Computed values

GW (G0W0 from LDA) predicts that wurtzite ZnS (space group P63mc) has a calculated smallest direct gap of 3.448 eV. Experiment gives it a band gap of 3.87 eV.
HSE predicts that In₃N₄Y (space group Cmmm) has a calculated smallest direct gap of 0.553 eV.
r²SCAN gives rhombohedral BaO₃Ti (+2% [0001] uniaxial strain) a calculated smallest direct gap of 3.722 eV. When unstrained BaO3Ti (tetragonal, P4mm) is measured, the smallest direct gap is 3.05 eV (single crystal, 298 K, from k^2 extrapolation, optical absorption edge).
revPBE+SOC gives a sheet of SbP (+3% biaxial strain in its plane) a calculated smallest direct gap of 0.420 eV.